{"formula": "RuCo2Pt4Ni", "sg": "#10", "xc": "PBEsol", "formation energy per atom [eV/atom]": -0.03}
{"formula": "Y2CoPt", "sg": "P4/mmm", "case": "on the lattice of Y2CoNi", "xc": "r²SCAN", "longitudinal wave velocity of the polycrystalline aggregate [km/s]": 4.590, "transverse acoustic velocity vT in polycrystalline form [km/s]": 2.470, "Debye temperature from elastic wave velocities [K]": 306.0}
{"formula": "Pb3MgSe4", "sg": "#166", "xc": "GFN1-xTB (tight binding)", "remark": "without LO-TO splitting", "highest Γ-point phonon frequency [cm⁻¹]": 210}
{"formula": "SrCrF6", "sg": "#166", "measured": "volume 12.52 Å³/atom (diffraction)", "xc": "r²SCAN", "V/N [Å³/atom]": 12.5}